Compound & Space group & Case & Theory & Remark & Top optical phonon [cm⁻¹] & measured \\
\hline
cubic ordered Hf$_{0.5}$Zr$_{0.5}$ & Pm$\bar{3}$m, No. 221 & - & PBE & without LO-TO splitting & 153 & - \\
trigonal ordered In$_{0.5}$Ga$_{0.5}$As & P3m1, No. 156 & - & PBEsol+D3(BJ) & without LO-TO splitting & 259 & - \\
tetragonal sodium iron arsenide & P4/nmm, No. 129 & - & r2SCAN & doubtful; without LO-TO splitting & 308 & highest zone-centre phonon 281 cm⁻¹ (single crystal, polarised Raman scattering) \\
orthorhombic In$_{2}$AlN$_{2}$As & Imm2, No. 44 & - & PBEsol & without LO-TO splitting & 662 & - \\
C54 TiSi2 & Fddd & at 3 GPa & PBEsol & without LO-TO splitting & 454 & - \\
CoNiSi2Sb2 & R3m & - & MACE-MPA-0 (machine-learned potential) & without LO-TO splitting & 272 & - \\
tetragonal ThPt$_{2}$Si$_{2}$ & I4/mmm, No. 139 & - & r2SCAN & without LO-TO splitting & 413 & - \\
tetragonal cesium superoxide & - & biaxial ε$_{∥}$ = -1%, (001) plane & r2SCAN & without LO-TO splitting & 1207 & unstrained CsO2 (I4/mmm): highest zone-centre phonon 1134 cm⁻¹ (powder, 295 K, Raman) \\
tetragonal ordered NaMg$_{0.5}$Zn$_{0.5}$As & P$\bar{4}$m2, No. 115 & biaxial ε$_{∥}$ = +2%, (001) plane & PBEsol & without LO-TO splitting & 296 & - \\
zinc-blende cadmium telluride & - & - & PET-OMat-S+D3(BJ) (machine-learned potential) & without LO-TO splitting & 139 & highest zone-centre phonon 141 cm⁻¹ (Raman scattering) \\
Os & P63/mmc & - & vdW-DF-cx & without LO-TO splitting & 220 & - \\
Cr4AlSnC2 & P-6m2 & - & PET-OMat-S (machine-learned potential) & without LO-TO splitting & 636 & - \\
Al3In & I4/mmm & +1% biaxial strain in the (001) plane & PBEsol & doubtful: the k-mesh, or the interpolation on it, may be too coarse; without LO-TO splitting & 256 & - \\
orthorhombic ScGaAlN$_{3}$ & Imm2, No. 44 & (001) plane strained biaxially by +2%, remaining dimensions unchanged & PBE & without LO-TO splitting & 591 & - \\
tetragonal strontium gallium tantalate & I4/m, No. 87 & biaxial ε$_{∥}$ = -0.5%, (001) plane & PBE & without LO-TO splitting & 810 & - \\
NiAs-type SnCu & P6$_{3}$/mmc, No. 194 & - & LDA & without LO-TO splitting & 259 & - \\
trigonal ordered Al$_{0.5}$Ga$_{0.5}$N & P3m1, No. 156 & biaxial ε$_{∥}$ = -3%, (11$\bar{2}$0) plane & BLYP & without LO-TO splitting & 712 & - \\
fluorite magnesium fluoride & Fm$\bar{3}$m, No. 225 & - & rev-vdW-DF2 & doubtful; without LO-TO splitting & 388 & MgF2 (rutile, P42/mnm): highest zone-centre phonon 511.2 cm⁻¹ (single crystal, 300 K, Raman spectroscopy) \\
trigonal CsNaSnF$_{6}$ & P3m1, No. 156 & - & PBEsol & without LO-TO splitting & 553 & - \\
cubic TiNbNi$_{4}$ & F$\bar{4}$3m, No. 216 & - & MACE-MPA-0 (machine-learned potential) & without LO-TO splitting & 386 & - \\
monoclinic PbSi$_{5}$C$_{6}$ & Cm, No. 8 & - & GFN1-xTB (tight binding) & without LO-TO splitting & 854 & - \\
Sr2SnRuO6 & I4/m & - & MACE-MPA-0 (machine-learned potential) & without LO-TO splitting & 681 & - \\
wurtzite zinc sulphide & - & +1.5% [0001] uniaxial strain & PBEsol & without LO-TO splitting & 329 & unstrained ZnS (F-43m): highest zone-centre phonon 277.5 cm⁻¹ (16 K, Raman scattering) \\
matlockite (PbFCl) & P4/nmm & -1.5% biaxial strain in the (001) plane & PBE & without LO-TO splitting & 281 & - \\
Ga2Al2NSb3 & Pm & - & MACE-MPA-0 (machine-learned potential) & without LO-TO splitting & 578 & - \\
tetragonal AgLiO & P4/mmm, No. 123 & at 2.5 GPa & PBEsol & without LO-TO splitting & 596 & - \\
cubic Sr$_{2}$TiGeO$_{6}$ & Fm$\bar{3}$m, No. 225 & - & SevenNet-l3i5 (machine-learned potential) & without LO-TO splitting & 777 & - \\
rhombohedral Hf$_{2}$ZrNb$_{2}$N$_{5}$ & R3m, No. 160 & - & PET-OMAD-S (machine-learned potential) & without LO-TO splitting & 570 & - \\
L10 NiPt & - & - & SevenNet-0 (machine-learned potential) & without LO-TO splitting & 221 & - \\
PtS & P42/mmc & +1.5% biaxial strain in the (100) plane, other dimensions held & GFN1-xTB (tight binding) & without LO-TO splitting & 352 & - \\
monoclinic IrPtPd$_{2}$Si$_{4}$ & Pm, No. 6 & - & PET-OMat-S (machine-learned potential) & without LO-TO splitting & 401 & - \\
tetragonal NiCuAl$_{2}$ & P4/mmm, No. 123 & biaxial ε$_{∥}$ = -1%, (001) plane & MACE-MPA-0 (machine-learned potential) & without LO-TO splitting & 320 & - \\